Calculated properties

We ran r2SCAN+U on LaCoO3 (space group P2_1/m, no. 11) and found that its highest vibration at Γ, without the longitudinal shift is 666 cm⁻¹. In experiments on LaCoO3 (R-3c), the highest zone-centre phonon is 677 cm⁻¹ (Raman). When Th3SeS2 (space group P-3m1, no. 164) is calculated with r2SCAN, the highest vibration at Γ, without the longitudinal shift is 297 cm⁻¹.